When trigonal ordered In0.5Ga0.5N in #156 is calculated with GFN1-xTB (tight binding), the shear modulus (VRH average) is 37.66 GPa, the Hill-averaged Young's modulus is 98.62 GPa, the elastic constant C11 is 137.1 GPa, the elastic constant C12 is 59.69 GPa, the elastic constant C13 is 54.66 GPa and the elastic constant C33 is 165.6 GPa. When rock-salt SnTe is calculated with r2SCAN, the shear modulus (VRH average) is 30.65 GPa, the Hill-averaged Young's modulus is 74.63 GPa, the elastic constant C11 is 126.6 GPa, the elastic constant C12 is 2.71 GPa, the elastic constant C44 is 18.34 GPa and the polycrystalline Poisson's ratio ν (Hill average) is 0.217. Measurements on it find a shear modulus of 20.8 GPa (isotropic average of measured elastic constants), a Young's modulus of 51.2 GPa (ultrasonic pulse echo), a C11 of 112.5 GPa (298 K), a C12 of 7.5 GPa (298 K), a C44 of 11.72 GPa (298 K) and a Poisson's ratio of 0.267 (isotropic average of measured elastic constants). We ran MACE-MPA-0+D3(BJ) (machine-learned potential) on cubic Sr2HfGeO6 in #225 and found that its shear modulus (VRH average) is 105.5 GPa, its Hill-averaged Young's modulus is 263.3 GPa, its elastic constant C11 is 317.7 GPa, its elastic constant C12 is 101.6 GPa, its elastic constant C44 is 103.9 GPa and its polycrystalline Poisson's ratio ν (Hill average) is 0.247. We ran PET-OMat-S (machine-learned potential) on trigonal Sn2Si4CGe5 in #156 and found that its shear modulus (VRH average) is 29.50 GPa, its Hill-averaged Young's modulus is 76.68 GPa, its elastic constant C11 is 93.37 GPa, its elastic constant C12 is 49.14 GPa, its elastic constant C13 is 38.27 GPa and its elastic constant C33 is 141.1 GPa. When hexagonal RbPb2PBr2 in #187 is calculated with PBE, the shear modulus (VRH average) is 12.70 GPa, the Hill-averaged Young's modulus is 32.97 GPa, the elastic constant C11 is 38.28 GPa, the elastic constant C12 is 20.82 GPa and the elastic constant C13 is 18.10 GPa. When cubic Sr2GaBiO6 in #225 (on the lattice of Sr2GaTaO6) is calculated with PET-OMat-S (machine-learned potential), the shear modulus (VRH average) is 90.09 GPa, the Hill-averaged Young's modulus is 231.5 GPa, the elastic constant C11 is 320.9 GPa, the elastic constant C12 is 108.3 GPa, the elastic constant C44 is 80.65 GPa and the polycrystalline Poisson's ratio ν (Hill average) is 0.285. When rhombohedral TaW6Mo in #166 is calculated with EAM (force field), the shear modulus (VRH average) is 139.7 GPa, the Hill-averaged Young's modulus is 360.5 GPa, the elastic constant C11 is 474.3 GPa, the elastic constant C12 is 194.2 GPa, the elastic constant C13 is 190.3 GPa and the elastic constant C33 is 478.3 GPa. When Sc3Al2GaN6 in R3 is calculated with PET-OMAD-S (machine-learned potential), the shear modulus (VRH average) is 63.98 GPa, the Hill-averaged Young's modulus is 169.3 GPa, the elastic constant C11 is 259.7 GPa, the elastic constant C12 is 118.3 GPa, the elastic constant C13 is 120.9 GPa and the elastic constant C33 is 202.7 GPa.